First-principles data

formula, space group, system, lab value, method, remark, result
Re2SbS2, #11, -, -, MACE-MPA-0 (machine-learned potential), -, average volume per atom 18.5 Å³/atom
Sn3Si8Ge, P31m, -, -, MACE-MPA-0 (machine-learned potential), -, ΔE_f 0.12 eV per atom
RbAgHfTe3, #11, "(010) slab, 8.3 Å slab", -, DFT (PBEsol), -, ionization potential (IP) 4.65 eV
fluorite ceric oxide, -, "neutral cerium monovacancy (VCe), 24-atom host supercell", "undoped CeO2 (fluorite, Fm-3m): band gap = 3.23 eV (diffuse reflectance)", DFT (PBE), -, theoretical maximum bandgap in the neighbourhood of the Fermi energy 1.525 eV; theoretical energy gap between occupied and unoccupied states 0.000 eV
Rb2Sn2O3, R-3m, -, -, WC, doubtful: it includes the strain energy of another functional's geometry, ΔE_f -1.43 eV per atom
BiSbS3, #12, -, -, r2SCAN+D3(BJ), -, a 14.39 angstrom; b 3.857 angstrom; c-axis lattice parameter 9.370 angstrom; density 5.489 g/cm^3; mean distance to the closest neighbouring atom 2.540 angstrom; conventional-cell β 96.58 °
B1 aluminium nitride, -, -, "AlN (F-43m): smallest direct gap = 5.93 eV (film, spectroscopic ellipsometry)", DFT-LDA, -, theoretical minimum direct band gap 5.856 eV
Li6Cl5Br, #10, -, -, HSE06@PBE, -, theoretical maximum bandgap in the neighbourhood of the Fermi energy 6.852 eV; theoretical energy gap between occupied and unoccupied states 6.852 eV
B3 zinc monoxide, -, "neutral zinc monovacancy (VZn), Zn-rich case, periodic cell with 32 atoms", -, SevenNet-l3i5+D3(BJ) (machine-learned potential), -, formation enthalpy 5.45 eV
monoclinic ZrO2, P21/c, "(010) surface, 10.5 Å film", -, DFT (PBE), -, mean distance to the closest neighbouring atom 2.045 angstrom; separation of the film's two opposite outermost atomic planes 9.470 angstrom; minimum interatomic distance 1.929 angstrom
AlBP2, P3m1, -, -, HSE06@PBE, -, theoretical maximum bandgap in the neighbourhood of the Fermi energy 1.347 eV; theoretical energy gap between occupied and unoccupied states 1.347 eV
Ni2InBi, #31, "(100) slab, 8.0 Å slab", -, DFT (PBEsol), -, E_vac − E_F 4.26 eV
Li5SbO5, #12, "neutral lithium monovacancy (VLi) (site 1 of 3), 44-atom supercell, elemental reference states", -, MACE-MPA-0 (machine-learned potential), -, formation enthalpy 3.18 eV
Sr2Ni2SiGe, #25, -, -, DFT (PBEsol), -, D(E) averaged from about 0.4 eV below to about 0.4 eV above E_F 0.801 states/eV per atom
CuTiGe, #63, "(100) slab, 7.5 Å slab", -, PET-MAD-S 1.6 (machine-learned potential), -, E_surf 1.88 J m⁻²
MnFePdNi, #99, "(110) slab, 7.6 Å slab", -, DFT (PBEsol), -, E_vac − E_F 4.56 eV
PdNiGeSi, Pmn21, "(010) surface, 17.2 Å film", -, DFT (PBE), -, theoretical band-gap energy 0.00 eV
zinc blende copper monobromide, -, "(110) slab, 8.1 Å slab", -, CHGNet 0.3.0 (machine-learned potential), doubtful: this method may have relaxed the cell to another structure than the given one, E_surf 0.01 J m⁻²
α-hafnium metal, -, "(11-20) slab, 6.4 Å slab", "Hf (P63/mmc): work function = 3.9 eV (commercially pure, 0.2-3% Zr)", DFT (PBE), -, E_vac − E_F 3.16 eV
rock salt cadmium monoxide, -, "(110) slab, 10.0 Å slab", "CdO (Fm-3m): mean surface energy = 0.5 J/m² (rough surface enthalpy from heat of dissolution of powder, heat of solution calorimetry)", MACE-MPA-0 (machine-learned potential), -, E_surf 1.09 J m⁻²
Sb2Te3, Immm, "Bi substituting for Te (site 2 of 4), 8.33% Bi", -, r2SCAN+rVV10, -, D(E) averaged from about 0.4 eV below to about 0.4 eV above E_F 0.564 states/eV per atom
CsGaS2-mC16, -, "neutral cesium monovacancy (VCs), 32-atom host supercell", -, DFT (PBE), doubtful, total spin magnetic moment of the cell 0.354 μB; maximum spin magnetic moment on a single atom 0.029 μB
sphalerite (zinc monosulfide), -, "(110) slab, 7.7 Å slab", "electron affinity = 3.8 eV ((110) face, photoemission ionisation energy minus band gap)", revPBE+D3, -, electron affinity (EA) 3.52 eV
KRbMn2F6, #225, -, -, DFT (PBE), not the ground state, maximum spin magnetic moment on a single atom 4.214 μB; ΔE_mix vs. Pm-3m RbMnF3 and Pm-3m KMnF3 0.788 meV atom⁻¹